DFT results

[GGA-PBE] chromium(III) arsenate (space group P2_1/c): largest atomic moment = 2.26 μB, magnetisation = 0.00 T, lead of parallel spins over the best other order = -42 meV per magnetic atom
[GGA-PBE] AgSrF4 (space group I4/mcm): formation energy = -2.55 eV per atom
[r2SCAN+U] perovskite terbium chromite: density = 7.81 g/cm³, energy above competing phases = -79 meV/atom
[r²SCAN] ZrIn (space group R-3m), no spin: density = 7.72 g/cm³, cohesive energy = 4.38 eV/atom, states at Fermi level = 0.434 per eV per atom
[r²SCAN] Y3Au7In2 (space group Immm): bulk modulus = 104 GPa
[r²SCAN] AgRuF7 (space group C2/c): net magnetic moment = 0.00 μB per atom
[HSEsol] KMgInAs2 (space group P2/m): net magnetic moment = 0.00 μB per atom
[GGA-PBE] Sr3Fe2O5Br2 (space group I4/mmm): formation energy = -2.09 eV per atom
[GGA-PBE] AgGdS2 (space group R-3m): net magnetic moment = 0.00 μB per atom
[r2SCAN+U] BaMnO2 (space group Cmce): largest atomic moment = 3.83 μB, magnetisation = 0.00 T, lead of parallel spins over the best other order = -183 meV per magnetic atom
[GGA-PBEsol] V2As (space group P4/nmm): volume = 13.6 Å³ per atom
[GGA-PBE] LuMn2Si2 (space group I4/mmm): density = 7.46 g/cm³, energy above competing phases = -74 meV/atom, cohesive energy = 4.82 eV/atom, states at Fermi level = 0.48 per eV per atom
[GGA-PBE] Ir2NiSi (space group Pnma): volume = 13.3 Å³ per atom
[r²SCAN] Mg2Zr7Pt (space group P4mm): density = 6.59 g/cm³, cohesive energy = 5.10 eV/atom, states at Fermi level = 0.825 per eV per atom
[GGA-PBE] nickel monoboride (space group P2_13): density = 7.08 g/cm³, energy above competing phases = 204 meV/atom, cohesive energy = 5.55 eV/atom, states at Fermi level = 0.24 per eV per atom [measured: NiB (CrB type, Cmcm): density 7.13 g/cm³]
[r²SCAN] Sc5Ga3 (space group Cmmm): formation energy = -0.49 eV per atom [measured: Sc5Ga3 (P63/mcm): formation enthalpy -475.2 kJ/mol (powder, 298 K, direct synthesis calorimetry)]